hexagonal osmium trioxide (OsO3) (space group P6/mmm, no. 191) was studied in WC, where its density of electronic states g(E) within roughly 0.2 eV on either side of the Fermi level equals 0.470 states/eV per atom and its avg. Fermi velocity v_F equals 6.313 10⁵ m/s.
tetragonal Ba2Mo2CO5 (space group P4/mmm, no. 123) was studied in HSE06, where its density of electronic states g(E) within roughly 0.2 eV on either side of the Fermi level equals 0.199 states/eV per atom, its G_Hill equals 116.6 GPa, its VRH Young's modulus equals 289.9 GPa, its second-order elastic constant C11 equals 376.9 GPa, its second-order elastic constant C12 equals 122.7 GPa and its second-order elastic constant C13 equals 99.97 GPa.
Within mBEEF, Co2Al2Si (space group P-3m1) is found to have a density of electronic states g(E) within roughly 0.2 eV on either side of the Fermi level of 0.580 states/eV per atom.
tetragonal Ti2Ru3Ni2Al3 (space group P4mm, no. 99) was studied in WC, where its density of electronic states g(E) within roughly 0.2 eV on either side of the Fermi level equals 0.365 states/eV per atom.
Within vdW-DF-C09, Ti6IrBi (space group Pm-3) (at 1.5 GPa) is found to have a density of electronic states g(E) within roughly 0.2 eV on either side of the Fermi level of 1.126 states/eV per atom.
tetragonal Cu4AgAl5 (space group P4/mmm, no. 123) (uniaxial strain ∥ [110]: -1.2%) was studied in HSE06, where its density of electronic states g(E) within roughly 0.2 eV on either side of the Fermi level equals 0.251 states/eV per atom, its total energy per atom referenced to zero strain equals 0.484 meV per atom and its σ_uniaxial (tensile > 0) equals -0.783 GPa.
Within r2SCAN, orthorhombic Ir3B2 (space group Imma, no. 74) (uniaxial strain ∥ [001]: -1.5%) is found to have a density of electronic states g(E) within roughly 0.2 eV on either side of the Fermi level of 0.339 states/eV per atom, a total energy per atom referenced to zero strain of 3.958 meV per atom and a σ_uniaxial (tensile > 0) of -6.966 GPa.
Within AM05, hexagonal MgAl2B6 (space group P6/mmm, no. 191) is found to have a density of electronic states g(E) within roughly 0.2 eV on either side of the Fermi level of 0.093 states/eV per atom.
orthorhombic Lu3CP (space group Cmcm, no. 63) was studied in r2SCAN, where its density of electronic states g(E) within roughly 0.2 eV on either side of the Fermi level equals 0.651 states/eV per atom, its G_Hill equals 66.94 GPa, its VRH Young's modulus equals 164.1 GPa, its isotropic Poisson ratio (VRH) equals 0.226, its longitudinal wave velocity of the polycrystalline aggregate equals 4.363 km s⁻¹ and its v_t (polycrystal) equals 2.598 km s⁻¹.
A15 iron was studied in r2SCAN, where its density of electronic states g(E) within roughly 0.2 eV on either side of the Fermi level equals 0.765 states/eV per atom, its spin polarization around the Fermi energy equals -67.77 %, its G_Hill equals 73.72 GPa, its VRH Young's modulus equals 192.6 GPa, its second-order elastic constant C11 equals 345.9 GPa and its second-order elastic constant C12 equals 75.78 GPa. As measured, Fe (bcc, Im-3m) has a shear modulus of 83 GPa and a Young's modulus of 197 GPa.
Ti3Co2Cu (space group P4/mmm) (+0.75% shear strain between [001] and [100]) was studied in HSEsol, where its density of electronic states g(E) within roughly 0.2 eV on either side of the Fermi level equals 0.845 states/eV per atom, its total energy per atom referenced to zero strain equals 0.137 meV per atom and its τ equals 0.396 GPa.
Within r2SCAN, cubic perovskite SrNbO3 (space group Pm-3m) (+2% biaxial strain in the (001) plane) is found to have a density of electronic states g(E) within roughly 0.2 eV on either side of the Fermi level of 0.254 states/eV per atom and an average in-plane normal stress (+ tensile, − compressive) of 7.024 GPa.
Within LDA, Ti3V3C4 (space group P3m1) is found to have a density of electronic states g(E) within roughly 0.2 eV on either side of the Fermi level of 0.579 states/eV per atom, a spin polarization around the Fermi energy of 5.11 % and a maximum local spin moment of 0.455 μB.
hexagonal VRh7 (space group P-6m2, no. 187) (at the lattice parameters of VCo7) was studied in r2SCAN, where its density of electronic states g(E) within roughly 0.2 eV on either side of the Fermi level equals 0.821 states/eV per atom, its G_Hill equals 262.6 GPa, its VRH Young's modulus equals 705.5 GPa, its second-order elastic constant C11 equals 1171 GPa, its second-order elastic constant C12 equals 570.4 GPa and its second-order elastic constant C13 equals 505.4 GPa.
Within r2SCAN, cubic WIrNi4 (space group F-43m, no. 216) ((001) plane strained biaxially by -1.5%) is found to have a density of electronic states g(E) within roughly 0.2 eV on either side of the Fermi level of 1.003 states/eV per atom, a total energy per atom referenced to zero strain of 8.776 meV per atom and an average in-plane normal stress (+ tensile, − compressive) of -8.055 GPa.
monoclinic VPtS3Se (space group Pm, no. 6) (at the lattice parameters of SnPtS3Se) was studied in LDA, where its density of electronic states g(E) within roughly 0.2 eV on either side of the Fermi level equals 0.599 states/eV per atom, its spin polarization around the Fermi energy equals 76.12 % and its maximum local spin moment equals 1.137 μB.
orthorhombic YAgAl (space group Imm2, no. 44) was studied in r2SCAN, where its density of electronic states g(E) within roughly 0.2 eV on either side of the Fermi level equals 0.471 states/eV per atom, its G_Hill equals 45.62 GPa, its VRH Young's modulus equals 115.2 GPa, its isotropic Poisson ratio (VRH) equals 0.263, its longitudinal wave velocity of the polycrystalline aggregate equals 4.960 km s⁻¹ and its v_t (polycrystal) equals 2.815 km s⁻¹.
cubic WSi (space group P213, no. 198) was studied in rMGGAC, where its density of electronic states g(E) within roughly 0.2 eV on either side of the Fermi level equals 0.529 states/eV per atom.
Within r2SCAN-L, Co2Ni2Cu (space group R3m) is found to have a density of electronic states g(E) within roughly 0.2 eV on either side of the Fermi level of 1.018 states/eV per atom, a spin polarization around the Fermi energy of -70.49 % and a maximum local spin moment of 1.712 μB.
cubic SrAlBr6 (space group Fm-3m, no. 225) was studied in PBEsol, where its density of electronic states g(E) within roughly 0.2 eV on either side of the Fermi level equals 1.087 states/eV per atom.
Within optB88-vdW, hexagonal Nb2AlN (space group P63/mmc, no. 194) is found to have a density of electronic states g(E) within roughly 0.2 eV on either side of the Fermi level of 0.285 states/eV per atom.
fcc iridium was studied in PBEsol, where its density of electronic states g(E) within roughly 0.2 eV on either side of the Fermi level equals 0.899 states/eV per atom, its avg. Fermi velocity v_F equals 8.054 10⁵ m/s, its G_Hill equals 243.7 GPa, its VRH Young's modulus equals 604.5 GPa, its second-order elastic constant C11 equals 643.0 GPa and its second-order elastic constant C12 equals 260.2 GPa. Measurements on it find a shear modulus of 214 GPa, a Young's modulus of 517 GPa, a C11 of 580 GPa (fcc, 298 K) and a C12 of 242 GPa (single crystal, 300 K).
cubic Re3Si (space group Fm-3m, no. 225) (at the lattice parameters of Ti3Si) was studied in LDA (VWN), where its density of electronic states g(E) within roughly 0.2 eV on either side of the Fermi level equals 0.949 states/eV per atom.
Within AM05, orthorhombic Mn2CoPb3 (space group Cmmm, no. 65) is found to have a density of electronic states g(E) within roughly 0.2 eV on either side of the Fermi level of 1.007 states/eV per atom, a spin polarization around the Fermi energy of -21.30 % and a maximum local spin moment of 2.787 μB.
orthorhombic CaInSn4 (space group Immm, no. 71) (at the lattice parameters of SrInSn4) was studied in PBEsol, where its density of electronic states g(E) within roughly 0.2 eV on either side of the Fermi level equals 0.480 states/eV per atom.
Within PBEsol, TiV3C2N2 (space group P-6m2) is found to have a density of electronic states g(E) within roughly 0.2 eV on either side of the Fermi level of 0.743 states/eV per atom, a spin polarization around the Fermi energy of 30.58 % and a maximum local spin moment of 0.381 μB.
Ba2Ga3Al4Ge (space group P-4m2) (+4.5% biaxial strain in the (001) plane, other dimensions held) was studied in rMS-RPBEl, where its density of electronic states g(E) within roughly 0.2 eV on either side of the Fermi level equals 0.288 states/eV per atom.
tetragonal tantalum hemicarbide (Ta2C) (space group I4/mcm, no. 140) (at the lattice parameters of Ta2B) was studied in vdW-DF3-opt2, where its density of electronic states g(E) within roughly 0.2 eV on either side of the Fermi level equals 0.467 states/eV per atom.
Within HSE06, tetragonal Sc5PSe4 (space group I4/m, no. 87) (at a pressure of 2 GPa) is found to have a density of electronic states g(E) within roughly 0.2 eV on either side of the Fermi level of 0.311 states/eV per atom.
Within HSE12s, RuB (space group P-6m2) is found to have a density of electronic states g(E) within roughly 0.2 eV on either side of the Fermi level of 0.198 states/eV per atom and an avg. Fermi velocity v_F of 9.227 10⁵ m/s.
Within SOGGA, tetragonal Sc5Sb4Se (space group I4/m, no. 87) (at the lattice parameters of Sc5Sb4Te) is found to have a density of electronic states g(E) within roughly 0.2 eV on either side of the Fermi level of 0.282 states/eV per atom.
Within LDA (VWN), Ni4PtAl5 (space group P4/mmm) is found to have a density of electronic states g(E) within roughly 0.2 eV on either side of the Fermi level of 0.401 states/eV per atom.